Computed values

[LC-ωPBE] bismuth tantalate (BiTaO4) (I41/amd, tetragonal): computed band gap = 8.93 eV; vs lab value: BiTaO4 (P-1): band gap 3.06 eV (powder, UV-vis diffuse reflectance)
[HISS] C23H25NO4 (P-1, triclinic), pressure: 2 GPa: computed smallest direct gap = 2.808 eV
[RPA@PBEsol] Mn2Zr2CSi2 (I4/mmm, tetragonal) (remark: doubtful: it includes the strain energy of another functional's geometry): energy of formation = -0.63 eV/atom
[MACE-MPA-0 (machine-learned potential)] Hf3ZrO2Te2 (P3m1, trigonal): shear modulus (Hill average) = 49.70 GPa, Young's modulus (Hill average) = 132.5 GPa, elastic constant C11 = 178.4 GPa, elastic constant C12 = 101.1 GPa, elastic constant C13 = 104.1 GPa, elastic constant C33 = 220.8 GPa